formula & space group & case & method & result & lab value \\
\hline
InGaN2 & P-4m2, #115 & (110) in-plane biaxial strain of -1% & DFT (PBEsol) & a-axis length 3.342 Å; lattice parameter c 4.738 Å; crystal density 6.670 g/cm^3; average nearest-neighbour interatomic distance 2.010 Å; minimum first-shell coordination distance d_min of Ga 1.969 Å; maximum distance from Ga to its first-shell neighbors 1.969 Å & - \\
GaAlP2 & P-4m2, #115 & - & DFT (PBEsol) & a-axis length 3.857 Å; lattice parameter c 5.447 Å; crystal density 3.251 g/cm^3; average nearest-neighbour interatomic distance 2.361 Å; minimum first-shell coordination distance d_min of Ga 2.360 Å; maximum distance from Ga to its first-shell neighbors 2.360 Å & - \\
TaVMoC2 & R3m, #160 & - & DFT (PBEsol) & a-axis length 3.023 Å; lattice parameter c 21.30 Å; crystal density 10.40 g/cm^3; average nearest-neighbour interatomic distance 2.099 Å & - \\
gahnite (zinc aluminate) & - & at 6 gigapascals & DFT (PBEsol) & a-axis length 8.024 Å; crystal density 4.715 g/cm^3; average nearest-neighbour interatomic distance 1.906 Å; minimum first-shell coordination distance d_min of Al 1.902 Å; maximum distance from Al to its first-shell neighbors 1.902 Å; ΔV/V_0 -2.741 % & ZnAl2O4 (gahnite, Fd-3m) at ambient pressure: density 4.55 g/cm³ (given as specific gravity); ZnAl2O4 (spinel, Fd-3m) at ambient pressure: a = 8.087 Å (quenched from 1473 K, X-ray diffraction) \\
boron nitride (BN) & P-6m2, #187 & (0001) in-plane biaxial strain of -1% & rev-vdW-DF2 & a-axis length 2.487 Å; crystal density 2.360 g/cm^3; average nearest-neighbour interatomic distance 1.436 Å; minimum first-shell coordination distance d_min of N 1.436 Å; maximum distance from N to its first-shell neighbors 1.436 Å; ε_⊥ (normal to the (0001) plane) 0.025 % & unstrained BN (cubic, zincblende, F-43m): density 3.48 g/cm³ (theoretical density); unstrained BN (α-BN, graphite type, P-6m2): a = 2.504, c = 6.674 Å \\
InAlSb2 & P-4m2, #115 & (001) in-plane biaxial strain of -2.25% & DFT (PBEsol) & a-axis length 4.386 Å; lattice parameter c 6.473 Å; crystal density 5.138 g/cm^3; average nearest-neighbour interatomic distance 2.696 Å; minimum first-shell coordination distance d_min of In 2.787 Å; maximum distance from In to its first-shell neighbors 2.787 Å & - \\
B2 ruthenium monoaluminide & - & - & DFT (PBEsol) & a-axis length 2.976 Å; crystal density 8.065 g/cm^3; average nearest-neighbour interatomic distance 2.578 Å; average distance between Al and its 8 nearest neighbours 2.578 Å & a = 2.992 Å (quoted from Fleischer et al.), density 7.95 g/cm³ (B2) \\
MgZnSSe & P3m1, #156 & (0001) in-plane biaxial strain of -1% & DFT (PBEsol) & a-axis length 3.928 Å; lattice parameter c 6.620 Å; crystal density 3.767 g/cm^3; average nearest-neighbour interatomic distance 2.408 Å; minimum first-shell coordination distance d_min of Se 2.432 Å; maximum distance from Se to its first-shell neighbors 2.492 Å & - \\
D022 tantalum trialuminide & I4/mmm, #139 & - & DFT (PBEsol) & a-axis length 3.830 Å; lattice parameter c 8.505 Å; crystal density 6.971 g/cm^3; average nearest-neighbour interatomic distance 2.708 Å; average distance between Ta and its 12 nearest neighbours 2.810 Å & a = 3.84 Å (tI8), density 7.02 g/cm³ (given as specific gravity) \\
antifluorite Na2S & Fm-3m & - & DFT (PBEsol) & a-axis length 6.509 Å; crystal density 1.879 g/cm^3; average nearest-neighbour interatomic distance 2.819 Å; average distance between S and its 8 nearest neighbours 2.819 Å & a = 6.539 Å (antifluorite), density 1.856 g/cm³ (cubic, 287 K) \\
TiSi2C3 & I-4m2 & +2% biaxial strain in the (001) plane & DFT (PBEsol) & a-axis length 3.207 Å; lattice parameter c 13.34 Å; crystal density 3.390 g/cm^3; average nearest-neighbour interatomic distance 1.929 Å; minimum first-shell coordination distance d_min of Si 1.905 Å; maximum distance from Si to its first-shell neighbors 1.930 Å & - \\
cubic potassium metatantalate & - & - & DFT (r2SCAN) & a-axis length 3.996 Å; crystal density 6.976 g/cm^3; average nearest-neighbour interatomic distance 2.163 Å & a = 3.99 Å (cubic perovskite), density 7.015 g/cm³ (cubic, single crystal) \\